1. monoclinic LiBS$_2$O$_8$ (No. 7): r²SCAN shear modulus 19.5 GPa, Young's modulus 49.1 GPa, Poisson ratio 0.26, density 2.28 g/cm³, hydrostatic bulk modulus 31.2 GPa, universal anisotropy index 0.66
2. CoNi2Ga4 (I4/mmm): r²SCAN shear modulus 65.0 GPa, Young's modulus 170 GPa, Poisson ratio 0.31, density 8.19 g/cm³, hydrostatic bulk modulus 150 GPa, universal anisotropy index 1.4
3. triclinic KGeTaS$_5$ (No. 2): r²SCAN shear modulus 11.3 GPa, Young's modulus 28.4 GPa, Poisson ratio 0.26, density 3.71 g/cm³, hydrostatic bulk modulus 15.6 GPa, universal anisotropy index 4.1
4. monoclinic K$_2$Cu$_2$GeS$_4$ (No. 13): r²SCAN shear modulus 17.8 GPa, Young's modulus 46.0 GPa, Poisson ratio 0.29, density 3.49 g/cm³, hydrostatic bulk modulus 37.1 GPa, universal anisotropy index 0.88
5. monoclinic Ba$_3$In$_4$Bi$_2$ (No. 12): r2SCAN+rVV10 shear modulus 17.4 GPa, Young's modulus 44.3 GPa, Poisson ratio 0.27, density 6.79 g/cm³, hydrostatic bulk modulus 30.2 GPa, universal anisotropy index 1.5
6. monoclinic Ag$_3$In$_2$Sn$_2$ (No. 12): r²SCAN shear modulus 10.0 GPa, Young's modulus 28.5 GPa, Poisson ratio 0.42, density 8.08 g/cm³, hydrostatic bulk modulus 53.9 GPa, universal anisotropy index 3.0
7. rhombohedral SrTiO$_3$ (No. 148): r²SCAN shear modulus 54.2 GPa, Young's modulus 143 GPa, Poisson ratio 0.32, density 4.61 g/cm³, hydrostatic bulk modulus 127 GPa, universal anisotropy index 1.1; vs experimental value: SrTiO3 (Pm-3m): shear modulus = 115 GPa, Young's modulus = 285 GPa, Poisson's ratio = 0.23, density = 5.13 g/cm³ (specific gravity), bulk modulus = 174 GPa
8. C14H28CuN2O12S2 (P-1): r2SCAN+rVV10 shear modulus 7.1 GPa, Young's modulus 18.9 GPa, Poisson ratio 0.33, density 1.69 g/cm³, hydrostatic bulk modulus 17.6 GPa, universal anisotropy index 2.5